Simulation summary

zirconium(IV) nitride in I41/amd, neutral V(Zr) defect (6-fold site), 28-atom supercell
functional: r²SCANh
calculated widest band gap in the vicinity of the Fermi level: 0.639 eV
calculated E_LUMO − E_HOMO: 0.000 eV
net spin magnetic moment per cell: 2 Bohr magnetons
maximum local spin moment: 0.316 Bohr magnetons
measured: undoped Zr3N4 (cubic Th3P4 type, I-43d): band gap 1.6 eV (direct; spectroscopy combined with theory, soft X-ray spectroscopy)

yttrium fluoride in Pm-3m, Hf(Y) defect, 1/8 substitution
functional: vdW-DF2
remark: doubtful: the moment doesn't fit the electron count, so bands are partly filled on this k-mesh
calculated widest band gap in the vicinity of the Fermi level: 6.860 eV
calculated E_LUMO − E_HOMO: 0.000 eV

Li3Cl2Br in P3m1, Se(Br) defect (site 1 of 2), 12.5% Se substitution
functional: PBE
calculated widest band gap in the vicinity of the Fermi level: 3.804 eV
calculated E_LUMO − E_HOMO: 0.000 eV

Y3Sc2Al2N7 in R3m, S(N) defect (site 2 of 7), 1/21 substitution
functional: HSE06
calculated widest band gap in the vicinity of the Fermi level: 1.137 eV
calculated E_LUMO − E_HOMO: 0.000 eV

Sn3GeSi2N8 in C2, Al(Si) defect, 1/4 substitution
functional: r²SCAN+D3(BJ)
remark: doubtful: the moment doesn't fit the electron count, so bands are partly filled on this k-mesh
calculated widest band gap in the vicinity of the Fermi level: 1.185 eV
calculated E_LUMO − E_HOMO: 0.000 eV

CdZnO2 in R3m, F substituting for O (next to 3 Cd and 1 Zn), 1 in 14
functional: mBJ
calculated widest band gap in the vicinity of the Fermi level: 1.402 eV
calculated E_LUMO − E_HOMO: 0.000 eV

silica in P-1, neutral V(O) defect (site 2 of 3), 36-atom supercell
functional: HSE06@PBE
calculated widest band gap in the vicinity of the Fermi level: 6.986 eV
calculated E_LUMO − E_HOMO: 6.986 eV
measured: undoped SiO2 (amorphous, fused silica): band gap 8.7 eV

MnSe in R-3m, Al substituting for Mn, 1 in 14
functional: PBE+U
remark: doubtful: the moment doesn't fit the electron count, so bands are partly filled on this k-mesh
calculated widest band gap in the vicinity of the Fermi level: 1.108 eV
calculated E_LUMO − E_HOMO: 0.000 eV
measured: undoped MnSe (NaCl type, Fm-3m): band gap 2.5 eV

InGa3O6 in R3, neutral In vacancy, 40-atom cell
functional: B3LYP
calculated widest band gap in the vicinity of the Fermi level: 1.753 eV
calculated E_LUMO − E_HOMO: 1.294 eV
net spin magnetic moment per cell: 3 Bohr magnetons
maximum local spin moment: 0.607 Bohr magnetons
measured: In0.5Ga1.5O3 (alloy, monoclinic beta-Ga2O3 type (dominant), C2/m): band gap 4.55 eV (film)

YLuTa2O8 in C2, neutral Lu-on-Ta antisite (site 1 of 2), 24-atom cell
functional: LAK
calculated widest band gap in the vicinity of the Fermi level: 4.273 eV
calculated E_LUMO − E_HOMO: 0.382 eV

Mo4Se7S, sheet
functional: HSE06
calculated widest band gap in the vicinity of the Fermi level: 2.139 eV
calculated E_LUMO − E_HOMO: 2.139 eV

MoSSe in P3m1
functional: PBE+D2
calculated widest band gap in the vicinity of the Fermi level: 0.602 eV
calculated E_LUMO − E_HOMO: 0.602 eV
measured: MoSSe (P3m1): optical gap 1.78 eV (film, 1 layer, 0 K, photoluminescence of the neutral exciton)

silicon carbide in I-4m2, B(Si) defect, 3.7% B-doped, under +1% (001) epitaxial strain
functional: GFN1-xTB (tight binding)
calculated widest band gap in the vicinity of the Fermi level: 1.864 eV
calculated E_LUMO − E_HOMO: 0.000 eV
measured: undoped SiC (2H, P63mc): band gap 3.2 eV

CdZnSe2 in P3m1, Cl substituting for Se (next to 1 Cd and 3 Zn), 25% Cl
functional: r²SCAN+D4
calculated widest band gap in the vicinity of the Fermi level: 0.699 eV
calculated E_LUMO − E_HOMO: 0.000 eV
measured: undoped CdZnSe2 (alloy, F-43m): band gap 2.1 eV (experimental value quoted from Adachi's 2009 compilation)

Mo4S5Se3 in P3m1
functional: PBE0@PBE
calculated widest band gap in the vicinity of the Fermi level: 1.669 eV
calculated E_LUMO − E_HOMO: 1.669 eV

NiO in R-3m
functional: PBE
remark: doubtful
calculated widest band gap in the vicinity of the Fermi level: 0.905 eV
calculated E_LUMO − E_HOMO: 0.905 eV
measured: band gap 4.0 eV (powder, O K-edge x-ray emission and absorption)

InAlPAs in P3m1, neutral Al(In) defect, 36-atom supercell
functional: PBE0@PBE
calculated widest band gap in the vicinity of the Fermi level: 2.525 eV
calculated E_LUMO − E_HOMO: 2.525 eV

MgZn4SSe4 in R3m, Bi(Zn) defect (site 2 of 4), 1/12 substitution
functional: B3LYP+D3(BJ)
calculated widest band gap in the vicinity of the Fermi level: 1.506 eV
calculated E_LUMO − E_HOMO: 1.324 eV
net spin magnetic moment per cell: 1 Bohr magnetons
maximum local spin moment: 0.242 Bohr magnetons

cadmium indate in I41/amd
functional: PBEsol+D3
calculated widest band gap in the vicinity of the Fermi level: 0.950 eV
calculated E_LUMO − E_HOMO: 0.950 eV

Sc2InAl2N5 in R-3m, Mg(Sc) defect, 25% Mg substitution
functional: revTPSS
remark: doubtful
calculated widest band gap in the vicinity of the Fermi level: 1.200 eV

Ga3Al4P2As5 in Cm, Sn substituting for Al (site 1 of 4), 25% Sn
functional: LDA
calculated widest band gap in the vicinity of the Fermi level: 0.711 eV
calculated E_LUMO − E_HOMO: 0.000 eV

LaYP2O8 in I-4m2, Ge(P) defect (site 1 of 2), 16.7% Ge substitution
functional: LDA
remark: doubtful: the moment doesn't fit the electron count, so bands are partly filled on this k-mesh
calculated widest band gap in the vicinity of the Fermi level: 5.108 eV
calculated E_LUMO − E_HOMO: 0.000 eV

ReNCl4 in I4, neutral Cl-on-N antisite, 24-atom cell
functional: PBEsol
remark: doubtful: the moment doesn't fit the electron count, so bands are partly filled on this k-mesh
calculated widest band gap in the vicinity of the Fermi level: 0.416 eV
calculated E_LUMO − E_HOMO: 0.000 eV

Cs2MnTe2 in C2/c, neutral H(i) defect, 30-atom supercell
functional: HSEsol
calculated widest band gap in the vicinity of the Fermi level: 2.051 eV
calculated E_LUMO − E_HOMO: 2.051 eV
net spin magnetic moment per cell: 1 Bohr magnetons
maximum local spin moment: 4.418 Bohr magnetons